Computed values

Formula, Space group, Theory, Volume [A^3/atom], expt.
Al3F12NaRb2, "P2_1/m, no. 11", r²SCAN, 13.5, volume 13.57 Å³/atom (diffraction)
Na6LiCd, C2/m, r²SCAN, 31.8, -
Al2GaO12P3, "C2, no. 5", r²SCAN, 12.9, -
LiYbW2O8, P2/c, r²SCAN, 11.9, volume 11.82 Å³/atom (diffraction)
Br2Cu3O6Te2, "C2/m, no. 12", r2SCAN+rVV10, 17.3, volume 17.61 Å³/atom (diffraction)
ZrCoBi, F-43m, r²SCAN, 19.7, -
Al2As2O7Sr, "R32, no. 155", r²SCAN, 15.4, -
Ba3Mo2O8, C2, r2SCAN+U, 16.9, -
Ce3AgSiS7, P63, r²SCAN, 22.6, -
RbTe2Y, "P6_3/mmc, no. 194", r2SCAN+rVV10, 36.8, -
MnTa2F12, P-1, r2SCAN+U+rVV10, 13.6, -
S2Sc3Te2, "C2/m, no. 12", r²SCAN, 23.8, -
BiOPSr4, "I4mm, no. 107", r2SCAN+rVV10, 29.0, -
BaCa6V4O17, R-3m, r²SCAN, 14.2, -
BaCa2O3, "P-3m1, no. 164", r²SCAN, 16.0, -
21R hexagonal perovskite Ba7Ca2Mn5O20, -, r2SCAN+U, 14.8, -
Cd2OTe, I-42d, r²SCAN, 23.8, -
CdGe2P4Zn, "I-4, no. 82", r²SCAN, 21.2, -
wurtzite AlP, -, r²SCAN, 20.6, -
Ho2MgSe4, "Fd-3m, no. 227", r2SCAN+rVV10, 27.3, -
AlGaSe4Zn, "I-4, no. 82", r²SCAN, 24.2, -
Ba3S7V2, "P6_3, no. 173", r2SCAN+rVV10, 26.4, -
inverse spinel Al2NiO4, "P4_122, no. 91", r2SCAN+U, 9.3, -
anti-rutile NTi2, -, r²SCAN, 12.3, volume 12.37 Å³/atom (diffraction)
BaAg2GeSeS3, P1, r2SCAN+rVV10, 24.1, -
stillwellite-type BO5PPb, -, r²SCAN, 11.9, volume 11.55 Å³/atom (diffraction)
INaNiO6, "P312, no. 149", r²SCAN, 12.2, -
CaO6TeTi, "P312, no. 149", r²SCAN, 12.8, -
Ga2MgSeTe3, "P1, no. 1", r2SCAN+rVV10, 30.2, -
Mg2O3V, "P-3m1, no. 164", r2SCAN+U, 9.5, -
AlCrO3, "R-3, no. 148", r2SCAN+U, 9.1, -
Ag2CuO4P, "P1, no. 1", r²SCAN, 12.7, -